First-principles data

Experiment gives PdAu3 (alloy, Fm-3m) a formation enthalpy of -32 kJ/mol, or -0.082 eV/atom (298 K, direct reaction calorimetry). According to PET-OMat (a learned potential that was trained on PBE), at its own relaxed structure and not DFT's, Cu3Au-type PdAu$_{3}$ has a formation energy per atom of -0.1 eV atom⁻¹.

At the r2SCAN meta-GGA level, Ba2BiFeS5 [Pnma] shows an energy required to separate the solid into free neutral atoms of 4.29 eV atom⁻¹.

In experiments on DyAs (Fm-3m), a = 5.78 Å (NaCl type). At the revPBE level, rock salt DyAs shows a cell parameter a of 5.857 Å.

At the revPBE level, vacancy-ordered double perovskite Cs$_{2}$TeI$_{6}$ shows an atomic volume of 57 Å^3/atom.

According to optB88-vdW, La$_{4}$Ni$_{3}$O$_{10}$ [Cmce] (remark: in its own antiferromagnetic order) has a magnetization M of 0.0 μB/atom.

When LaAg (Pm-3m) is measured, the C11 is 60.3 GPa (270 K, elastic constant measurement) and the C12 is 43.2 GPa (270 K, elastic constant measurement). At the DFT-LDA level, CsCl-type LaAg shows an isotropic shear modulus of 14.1 GPa, an E (polycrystalline average) of 39.5 GPa, a ν (polycrystalline) of 0.399, a C$_{11}$ of 73.0 GPa, a C$_{12}$ of 60.7 GPa and a C$_{13}$ of 60.7 GPa.

When LiBaF3 (Pm-3m) is measured, the refractive index is 1.5 (at 589 nm). According to revPBE+D3, cubic perovskite LiBaF$_{3}$ (remark: of the electrons alone, at long wavelengths) has a RI of 1.61 and a birefringence of 0.000.

According to HSE06 hybrid DFT, GaCl$_{3}$ [C2/m] has a computed band gap E$_{g}$ of 5.8 eV.

At the MS2 level, tetragonal FeTe shows a magnetization M of 1.0 μB/atom.

In experiments on TiN (Fm-3m), a = 4.235 Å (powder X-ray diffraction). At the HSE06 hybrid DFT level, rock salt TiN shows a cell parameter a of 4.204 Å.

According to HSE06 hybrid DFT, BeAlSiO$_{4}$(OH) [P2$_{1}$/c] has a C$_{33}$ of 324 GPa, a C$_{44}$ of 108 GPa and a C$_{66}$ of 83.1 GPa.

Experiment gives CdS (F-43m) a = 5.82 Å (zincblende, 300 K). According to rVV10, zinc blende CdS has a cell parameter a of 5.935 Å.

At the revTPSS level, cyanospinel K$_{2}$Cd(CN)$_{4}$ shows a formation energy per atom of -0.1 eV atom⁻¹.

At the DFT-LDA level, CsCl-type YIr shows a magnetization M of 0.0 μB/atom.

In the lab, DyVO4 (I41/amd) shows a volume of 13.42 Å³/atom (diffraction). At the revPBE+D3 level, zircon DyVO$_{4}$ shows an atomic volume of 13 Å^3/atom.

At the HSE06 hybrid DFT level, cubic perovskite BaZrO$_{3}$ shows a C$_{33}$ of 321 GPa, a C$_{44}$ of 92.8 GPa and a C$_{66}$ of 92.8 GPa.

At the r2SCAN+D3 level, zircon LuVO$_{4}$ (remark: the highest polar mode's) shows a zone-centre transverse optical phonon frequency of 834 cm-1.

When Sb2S3 (Pnma) is measured, the volume is 24.30 Å³/atom (diffraction). At the PBE+D3 level, stibnite Sb$_{2}$S$_{3}$ [Pnma] shows an atomic volume of 23 Å^3/atom.

According to DFT (PBEsol), Rb$_{2}$CuCl$_{4}$ [Cmce] has a spin moment per Cu atom of 0.44 μB.

According to HSEsol, cubic Cu$_{3}$N has a maximum phonon frequency at Γ with the non-analytical term correction of 705 cm-1 and a ν$_{LO}$(Γ) of 705 cm-1.

At the SCAN level, Zn$_{3}$P$_{2}$S$_{8}$ [P$\bar{4}$n2] shows a formation energy per atom of -0.6 eV atom⁻¹.

At the BLYP level, CeIr$_{2}$ [Fd$\bar{3}$m] shows an atomic volume of 20 Å^3/atom.

Experimentally, Rb3Ti3O(PO4)3(P2O7) (Pca21) has a band gap of 3.54 eV (orthorhombic, UV-Vis diffuse reflectance). According to B3LYP, Rb3Ti3O(PO4)3(P2O7) [Pca21] (on the r2SCAN structure) has a computed direct band gap of 4.65 eV.

According to r2SCAN+D4, NaV$_{2}$O$_{4}$ [C2/c] has a cell parameter a of 11.659 Å, a cell length b of 5.750 Å, a c-axis lattice parameter of 5.054 Å and an angle between the a and c axes of 107.44 °.